First-principles data

formula  symmetry  expt.  method  remark  highest zone-center phonon frequency [cm-1]
spinel cadmium dichromium tetraoxide  Fd-3m, #227  highest zone-centre phonon 647 cm⁻¹ (cubic spinel, single crystal, 290 K, Raman scattering)  SCAN  without LO-TO splitting  695
chalcopyrite copper thiogallate  -  highest zone-centre phonon 372 cm⁻¹ (chalcopyrite, Raman spectroscopy)  optB88-vdW  without LO-TO splitting  341